First-principles data

HSE06+D3(BJ) gives Pt4S2Se5Te [P3m1] (+1% isotropic strain within the (0001) plane) (remark: doubtful: it relaxed to a cell whose proportions differ from the given one's by over 8%) a volume per atom of 19 Å^3/atom.

PBEsol+DMFT predicts that NbGa [Cmcm] (-1% biaxial strain in the (010) plane) has a maximum dynamically screened moment of a d shell in the paramagnetic state of 0.061 Bohr magnetons, a largest instantaneous d-electron local moment of 1.732 Bohr magnetons and a m*/m_band of 1.108.

PBEsol on HSE06 bands + SOC gives CdSiN2 [I-42d] a one-third of the trace of the electron mobility tensor at 300 K of 231.4 cm² V⁻¹ s⁻¹, a mobility of electrons within the basal plane at T = 300 K of 249.1 cm² V⁻¹ s⁻¹, a 300 K electron mobility along the crystallographic c-axis of 196.1 cm² V⁻¹ s⁻¹, an average in-plane electron mobility at 300 K (strain plane) of 249.1 cm² V⁻¹ s⁻¹ and a mobility of electrons along the normal to the strained plane at T = 300 K of 196.1 cm² V⁻¹ s⁻¹.

r2SCAN+rVV10 gives AgZr2Al [P4/mmm] a density of states within about 0.2 eV of the Fermi energy of 0.801 states/eV per atom and an average Fermi velocity of 3.630 10⁵ m/s.

r2SCAN+rVV10 gives Pd3Al2 [I4/mmm] a density of states within about 0.2 eV of the Fermi energy of 0.305 states/eV per atom.

DFT (PBEsol) predicts that SrMg2P2 [I4/mmm] has a bulk elastic modulus of 49 GPa.

r2SCAN meta-GGA gives YAu2Ge2 [I4/mmm] (at 3 GPa) a volume per atom of 19 Å^3/atom.

In experiments on Li2O2 (P63/mmc), the formation enthalpy is -634.3 kJ/mol (298.15 K). RPA@r2SCAN gives LiO [P-6m2] (remark: doubtful: it includes the strain energy of another functional's geometry) a formation energy of -1.6 eV atom⁻¹.

WC predicts that LiTlCl2 [Cmcm] (+3% biaxial (010) strain at constant perpendicular cell length) has a computed direct gap Eg,dir of 3.752 eV.

HSE06 hybrid DFT predicts that CaAg2 [Imma] (-1.5% isotropic strain within the (010) plane) has a density of states within about 0.2 eV of the Fermi energy of 0.322 states/eV per atom, an energy relative to the unstrained structure of 3.978 meV atom⁻¹ and an average in-plane stress (tensile positive) of -1.822 GPa.

DFT (PBEsol) predicts that PtAu [Pm-3m] has a density of states within about 0.2 eV of the Fermi energy of 0.767 states/eV per atom and an average Fermi velocity of 4.777 10⁵ m/s.

r2SCAN meta-GGA gives MgLaNO [P4/mmm] an electron effective mass m* of 0.26 mₑ.

r2SCAN meta-GGA gives IrPt3Sn8 [Pm-3m] a maximum phonon frequency at Γ (simulation cell) of 187.4 cm^-1.

DFT (PBEsol) gives TiAg2In4 [P4/mmm] a lowest zone-centre optic mode frequency (negative when imaginary) of 56.38 cm^-1, an e-ph resistivity at 300 K (I ∥ ab) of 19.20 μΩ-cm, a phonon contribution to the c-axis resistivity at 300 K of 32.78 μΩ-cm, a dimensionless electron–phonon coupling λel-ph of 0.377 and an average distance an electron travels between collisions at 300 K of 8.586 nm.

EV93 gives Te2Se [R3m] (-1% isotropic strain within the (0001) plane) a computed direct gap Eg,dir of 0.852 eV.

DD-r2SCANH predicts that Cs2TlInCl4 [P2/m] (using the Cs2TlInBr4 cell parameters) has a computed direct gap Eg,dir of 5.684 eV.

r2SCAN meta-GGA gives Ca2PN3 [Cmc2_1] (remark: doubtful) an electron effective mass m* of 0.81 mₑ.

HSE06 hybrid DFT gives Nb2Ni2SiGe [Imma] a bulk elastic modulus of 213 GPa.

PET-OMat-S (machine-learned potential) gives Hf8AlPb3 [P422] a polycrystalline transverse sound velocity of 2.252 km/s and a Debye temperature ΘD from the average sound velocity of 261.9 K.

GLLB-SC gives Cs2TlCl3 [Immm] (+0.75% isotropic strain within the (001) plane) a computed direct gap Eg,dir of 7.051 eV.

DFT (PBEsol) predicts that NbMnFe [Imma] has a formation energy of -0.2 eV atom⁻¹.

DFT-LDA gives Au2SnSb [R-3m] a density of states within about 0.2 eV of the Fermi energy of 0.449 states/eV per atom and an average Fermi velocity of 10.25 10⁵ m/s.

PET-OMAD-S (machine-learned potential) gives Pb3ZnSTe3 [R3m] a formation energy of -0.3 eV atom⁻¹.

r2SCAN meta-GGA predicts that CuIn2AsTe2 [I-4m2] has a volume per atom of 30 Å^3/atom.

DFT (PBEsol) predicts that Sc2RhZn3 [R-3m] has a volume per atom of 16 Å^3/atom.

r2SCAN+rVV10 predicts that CMo2 [P-3m1] (-0.75% isotropic strain within the (10-10) plane) has a volume per atom of 12 Å^3/atom.

DFT (PBEsol) gives RbNaTiO3 [Cmcm] a volume per atom of 15 Å^3/atom.

Experimentally, unstrained WO3 (P21/c) has a volume of 13.24 Å³/atom (diffraction). r2SCAN+SOC gives WO3 [Pbcm] ([100] axis strained uniaxially by +1.5%) a volume per atom of 14 Å^3/atom.

HISS gives CuPtSn8 [C222] a volume per atom of 24 Å^3/atom.

Experimentally, unstrained Ga2O3 (β, C2/m) has a smallest direct gap of 4.9 eV (ARPES). DFT-LDA predicts that β-Ga2O3 [C2/m] (+3% biaxial strain in the (010) plane) has a computed direct gap Eg,dir of 1.896 eV.

PBEsol+D3(BJ) predicts that Ba2SnPbO6 [C2/m] ([100] axis strained uniaxially by -1%) has a computed energy band gap of 0.5 eV.

DFT-LDA predicts that Al6P5As [Pmm2] has a formation energy of -0.6 eV atom⁻¹.